First-principles data

Within r²SCAN+rVV10, InSbSe3 (R-3) is found to have an average volume per atom of 27.2 Å^3/atom.

CuMg2N2 (I4/mmm) was studied in r²SCAN+rVV10, where its average volume per atom equals 11.2 Å^3/atom.

Hf5H4S2 (I4/mmm) was studied in r2SCAN, where its average volume per atom equals 13.3 Å^3/atom.

Within r²SCAN+rVV10, CsLaCdTe3 (Cmcm) is found to have an average volume per atom of 39.5 Å^3/atom. When it is measured, the volume is 39.28 Å³/atom (293 K, diffraction).

Within r2SCAN, Tb6InSi2 (Immm) is found to have an average volume per atom of 26.6 Å^3/atom.

ScGeTe (P4/nmm) was studied in r2SCAN, where its average volume per atom equals 22.3 Å^3/atom.

Sr4HfV3O12 (Pnnm) was studied in r²SCAN+U, where its average volume per atom equals 12.1 Å^3/atom.

Be9Zn3As4Te6 (C222) was studied in HSE06, where its average volume per atom equals 19.9 Å^3/atom.

HfAl2Ge2 (P-3m1) was studied in r2SCAN, where its average volume per atom equals 18.7 Å^3/atom.

Within r2SCAN, Ge2Ir2O3 (P-1) is found to have an average volume per atom of 14.2 Å^3/atom.

LiGa3As2S2 (P-4m2) was studied in r2SCAN, where its average volume per atom equals 21.4 Å^3/atom.

Within r2SCAN, La2MgAl2O7 (P-42_1m) is found to have an average volume per atom of 13.9 Å^3/atom.